Computed values

## lanthanum tantalate (space group Cmc2₁)
DFT (r2SCAN) results
total (electronic + ionic) dielectric constant: 47.7
experiment: LaTaO4 (monoclinic P21/c): static permittivity = 21.2 (ceramic, 300 K, infrared reflectivity fit)

## molybdenum ditelluride (space group P-6m2)
r2SCAN+rVV10 results
ΔHf: -0.29 eV per atom
experiment: MoTe2 (P21/m): formation enthalpy = -84 kJ/mol (powder, 298.15 K, quoted from O'Hare and Hope)

## barium magnesium bismuth arsenide Ba₂MgBiAs (space group Cmc2₁)
r2SCAN+rVV10 and r2SCAN results
wavenumber of the most intense infrared band: 225 1/cm
intensity of the strongest IR band: 275 km/mol
sum of IR intensities: 1197 km/mol
largest ωLO among the polar modes: 245 1/cm

## platinum tin selenide PtSnSe₄ (space group P2/m)
r2SCAN+rVV10 results
remark: without LO-TO splitting
maximum zone-center phonon frequency (no LO-TO splitting): 234 1/cm